DFT results

[DFT (r2SCAN)] FeRh in R-3m: average volume per atom = 13.1 Å³ per atom; vs expt.: FeRh (Pm-3m): volume = 13.41 Å³/atom (diffraction)
[DFT (r2SCAN)] HfInNiPd in F-43m, No. 216: average volume per atom = 16.4 Å³ per atom
[DFT (r2SCAN)] Al4NbPd5 in P4/mmm, No. 123: average volume per atom = 14.6 Å³ per atom
[r2SCAN+rVV10] Ba2CuTeS5 in Cmc21: average volume per atom = 25.2 Å³ per atom
[r2SCAN+rVV10] C15H8ClFO2 in P-1, No. 2: average volume per atom = 10.4 Å³ per atom
[r2SCAN+rVV10] K2BaSnTe4 in I-42m: average volume per atom = 36.8 Å³ per atom
[DFT (r2SCAN)] Ag3CuSr3 in C2/m, No. 12: average volume per atom = 28.5 Å³ per atom
[r2SCAN+rVV10] Pd2RbSe3 in P-3m1, No. 164: average volume per atom = 26.2 Å³ per atom
[r2SCAN+rVV10] BiKMg in P4/nmm, No. 129: average volume per atom = 33.0 Å³ per atom
[r2SCAN+U] F11Mn5O in P1, No. 1: average volume per atom = 13.4 Å³ per atom
[DFT (r2SCAN)] YMg2 in Pnma: average volume per atom = 25.8 Å³ per atom; vs expt.: YMg2 (P63/mmc): volume = 25.65 Å³/atom (diffraction)
[DFT (r2SCAN)] AlAu3Sr3 in C2/m, No. 12: average volume per atom = 27.5 Å³ per atom
[DFT (r2SCAN)] Hf3RhPd2Ga3 in P-6: average volume per atom = 16.9 Å³ per atom
[DFT (r2SCAN)] Ga3Mg3PtSi2 in P-62m, No. 189: average volume per atom = 17.1 Å³ per atom
[r2SCAN+U+rVV10] Cl8Ga2Mn in C2/m, No. 12: average volume per atom = 25.9 Å³ per atom
[DFT (r2SCAN)] AgNa2NpO6 in C2/m, No. 12 (remark: Its Ag is formally divalent, but has no moment here. Opposed spins weren't tried, and may lie lower and have a far wider gap, so this state and its values may be false): average volume per atom = 13.9 Å³ per atom
[DFT (r2SCAN)] Ca2InZn2 in C2/m, No. 12: average volume per atom = 24.9 Å³ per atom
[DFT (r2SCAN)] LiLu2S3 in Immm, No. 71: average volume per atom = 19.1 Å³ per atom
[DFT (r2SCAN)] CuNaS3Sn in P21/m, No. 11: average volume per atom = 21.5 Å³ per atom
[DFT (r2SCAN)] BCu2Mg2Pt4 in I4/mmm, No. 139: average volume per atom = 13.9 Å³ per atom
[DFT (r2SCAN)] C2InNb4S in P-6m2, No. 187: average volume per atom = 14.8 Å³ per atom
[DFT (r2SCAN)] Sc4Cr2Ga3C3 in C2/c: average volume per atom = 14.4 Å³ per atom
[DFT (r2SCAN)] CoGeLa in P4/nmm, No. 129: average volume per atom = 21.2 Å³ per atom; vs expt.: volume = 20.60 Å³/atom (diffraction)
[DFT (r2SCAN)] BaAg5In7 in Imm2: average volume per atom = 22.7 Å³ per atom
[DFT (r2SCAN)] CoEr2Ga8 in P4/mmm, No. 123: average volume per atom = 17.3 Å³ per atom
[DFT (r2SCAN)] CeDy2N4Tm in P2/m, No. 10: average volume per atom = 14.8 Å³ per atom
[r2SCAN+rVV10] CaCl8Li2Ru in P-1, No. 2: average volume per atom = 23.2 Å³ per atom
[DFT (r2SCAN)] CaCo9Mg2 in R-3m, No. 166: average volume per atom = 13.6 Å³ per atom
[r2SCAN+rVV10] C10H10Cl10Cu3N2 in P-1, No. 2: average volume per atom = 14.4 Å³ per atom; vs expt.: volume = 14.90 Å³/atom (150 K, diffraction)
[DFT (r2SCAN)] Heusler AlCu2Zr in Fm-3m, No. 225: average volume per atom = 14.9 Å³ per atom
[DFT (r2SCAN)] TlBa2AcF8 in I-4m2: average volume per atom = 19.7 Å³ per atom
[r2SCAN+rVV10] Cs2N2S in C2/c, No. 15: average volume per atom = 28.0 Å³ per atom